DFT results

Q: What does DFT (PBEsol) give for chalcopyrite AgAlS₂ [No. 122]?
A: The elastic constant C33 is 88.72 GPa, the elastic constant C44 is 25.14 GPa, the Poisson's ratio (Hill average) is 0.372, the longitudinal speed of sound in a polycrystal is 5.077 km/s, the transverse speed of sound in a polycrystal is 2.292 km/s and the elastic Debye temperature is 280.1 K.

Task: estimate the PBE+D3(BJ) result for InSScSi [No. 156].
Answer: elastic constant C33 126.9 GPa, elastic constant C44 17.57 GPa, Poisson's ratio (Hill average) 0.316, longitudinal speed of sound in a polycrystal 4.685 km/s, transverse speed of sound in a polycrystal 2.430 km/s and elastic Debye temperature 281.0 K

Q: What does DFT (PBEsol) give for Ba4Zr3SnO12 [P4/mmm]?
A: The elastic constant C33 is 315.7 GPa, the elastic constant C44 is 87.05 GPa, the Poisson's ratio (Hill average) is 0.247, the longitudinal speed of sound in a polycrystal is 6.675 km/s, the transverse speed of sound in a polycrystal is 3.867 km/s and the elastic Debye temperature is 524.5 K.

Task: estimate the r²SCAN+D3(BJ) result for CdI2-type I₂Mg.
Answer: elastic constant C33 20.77 GPa, elastic constant C44 5.46 GPa and Poisson's ratio (Hill average) 0.243

Q: What does DFT (LDA) give for Se₄SnW [No. 187]?
A: The elastic constant C33 is 59.40 GPa, the elastic constant C44 is 10.32 GPa and the Poisson's ratio (Hill average) is 0.328.

Task: estimate the DFT (LDA) result for AlN₄Y₃ [No. 166].
Answer: elastic constant C33 378.8 GPa and elastic constant C44 120.0 GPa

Task: estimate the DFT (PBEsol) result for Al₃AsP₂ [No. 156].
Answer: elastic constant C33 157.6 GPa and elastic constant C44 38.36 GPa

Task: estimate the DFT (PBEsol) result for ordered AlP₀.₅Sb₀.₅ [No. 115].
Answer: elastic constant C33 99.95 GPa, elastic constant C44 45.12 GPa, Poisson's ratio (Hill average) 0.274, Vickers hardness (empirical estimate) 5.435 GPa, longitudinal speed of sound in a polycrystal 5.737 km/s and transverse speed of sound in a polycrystal 3.202 km/s

Q: What does DFT (PBEsol) give for hexagonal diamond Si [No. 194]?
A: The elastic constant C33 is 211.3 GPa, the elastic constant C44 is 47.23 GPa, the Poisson's ratio (Hill average) is 0.235, the Vickers hardness (empirical estimate) is 9.123 GPa, the longitudinal speed of sound in a polycrystal is 8.659 km/s and the transverse speed of sound in a polycrystal is 5.097 km/s.
Experiment gives Si (Fd-3m) a Poisson's ratio of 0.22 (298 K), a microindentation hardness of 1100 kgf/mm² (293 K, as cast), a longitudinal speed of sound of 8.929 km/s (298 K, quasi-isotropic) and a transverse speed of sound of 5.32 km/s (298 K, quasi-isotropic).

Task: estimate the DFT (PBE) result for Cd₂MgS₃ [No. 186].
Answer: elastic constant C33 86.01 GPa, elastic constant C44 15.65 GPa, Poisson's ratio (Hill average) 0.352, longitudinal speed of sound in a polycrystal 4.519 km/s, transverse speed of sound in a polycrystal 2.157 km/s and elastic Debye temperature 246.7 K

Q: What does DFT (PBEsol) give for wurtzite AsGa?
A: The elastic constant C33 is 153.7 GPa, the elastic constant C44 is 34.49 GPa, the Poisson's ratio (Hill average) is 0.245, the Vickers hardness (empirical estimate) is 6.434 GPa, the longitudinal speed of sound in a polycrystal is 4.883 km/s and the transverse speed of sound in a polycrystal is 2.837 km/s.
Measurements on AsGa (F-43m) find a Poisson's ratio of 0.244 (isotropic average of measured elastic constants), a microindentation hardness of 7.5 GPa, a longitudinal speed of sound of 5.24 km/s and a transverse speed of sound of 3.35 km/s (300 K).

Task: estimate the PBE+D3(BJ) result for S₂SeSn₂Te [No. 156].
Answer: elastic constant C33 32.03 GPa, elastic constant C44 12.73 GPa and Poisson's ratio (Hill average) 0.299